Formula  Symmetry  System  lab value  Functional  Remark  Result
Bi2RuFeO6  R3  +1.2% biaxial strain in the (0001) plane  -  DFT (PBE)  not the ground state  out-of-plane strain normal to (0001) -1.774 %
RuAl3Ta4  Im-3m  -  -  DFT (r2SCAN)  -  E_f -0.01 eV atom⁻¹
LaCd4Ba  F-43m  uniaxially strained by -0.75% along [001]  -  PET-OMAD-S (machine-learned potential)  -  strain energy 0.242 meV/atom; tension-positive uniaxial stress -0.386 GPa
SrFe2B2O6  I4/mcm  -  -  PBE+U  -  volume 13.5 Å³/atom
In3N2Sb  I-4m2  -  -  MACE-MPA-0 (machine-learned potential)  -  C44 6.74 GPa; polycrystalline Poisson's ratio ν (Hill average) 0.432; vL (polycrystal) 3.542 km/s; S-wave velocity of the polycrystalline material 1.227 km/s; Debye temperature from elastic constants 149.6 K
2H-WSe2  -  under biaxial strain of +0.75% in the (0001) plane  unstrained WSe2 (P63/mmc): smallest direct gap = 1.62 eV (spectroscopic ellipsometry)  DFT-LDA  -  calculated min. direct gap 1.414 eV
VTi2Li6F18  P-3  -  -  DFT (r2SCAN)  -  maximum site-projected spin moment 0.960 Bohr magnetons
WTi  Cmmm  under biaxial strain of -1% in the (001) plane  -  PET-OMat-S (machine-learned potential)  without LO-TO splitting  highest optical phonon frequency at Γ 215 cm^-1
Sn3TiMg2O10  Cm  under biaxial strain of +0.75% in the (001) plane  -  DFT-LDA  -  cell parameter a 10.21 Å; lattice constant b 3.895 Å; c-axis lattice parameter 10.04 Å; density 5.095 g/cm3; ⟨dNN⟩ 1.973 Å; shortest O nearest-neighbour distance 1.835 Å
InPd2Sr2  C2/c  +4.5% (100) biaxial strain, out-of-plane dimension fixed  -  DFT-LDA  -  DOS within ~0.2 eV of EF 0.492 states/eV per atom
LaCa3Si8  P-4m2  fixed Ca3LaGe8 cell  -  DFT (r2SCAN)  doubtful  DOS within ~0.4 eV of EF 0.306 states/eV per atom
W3NbS7Se  P3m1  uniaxially strained by -1% along [1-100]  -  DFT (PBE)  -  DOS within ~0.4 eV of EF 0.190 states/eV per atom
ordered PbZnS0.5Se1.5  Pm  -  -  DFT (r2SCAN)  doubtful  effective mass of electrons 0.27 m0
InYN2  R-3m  -  -  DFT (PBEsol)  -  calculated band-gap energy 1.39 eV
GeCN2O  P21  +2.25% shear strain between [100] and [010]  -  DFT (PBEsol)  -  strain energy 1.546 meV/atom; stress in shear 2.310 GPa
GeSi3C3Sn  Pm  -2.4% (010) biaxial strain, out-of-plane dimension fixed  -  PBE+D3(BJ)  -  DOS within ~0.2 eV of EF 0.071 states/eV per atom
ordered Si0.5Sn0.5  P6_3/mmc  -  -  GFN1-xTB (tight binding)  doubtful: it relaxed to a cell whose proportions differ from the given one's by over 8%  ΔE relative to I-4m2 23.37 meV/atom
AlIn5As6  Cm  -  -  DFT (PBEsol)  -  shortest In nearest-neighbour distance 2.609 Å; longest In bond length in the first coordination shell 2.648 Å
ZrSeTe  -  sheet, on the lattice of MoSeTe  -  PW91  doubtful  work function Φ 4.45 eV
ordered Ta0.75Nb0.25NO  Cm  under biaxial strain of -1% in the (100) plane  -  GLLB-SC  doubtful  directionally averaged hole effective mass (harmonic mean) 1.353 m0
MnSrSi2  I4/mmm  -  -  MACE-MPA-0 (machine-learned potential)  -  modulus of rigidity (Hill average) 30.05 GPa; Young's modulus (Voigt–Reuss–Hill average) 77.92 GPa; C11 93.17 GPa; C12 43.00 GPa; C13 49.38 GPa; C33 106.8 GPa
β-AlLi  -  -  -  WC  without LO-TO splitting  highest optical phonon frequency at Γ 389 cm^-1
FeInSe2  I4/mcm  -  -  DFT-LDA  doubtful  E_f -0.19 eV atom⁻¹
TaScO4  P-4m2  -  -  DFT (r2SCAN)  doubtful  effective mass of electrons 0.74 m0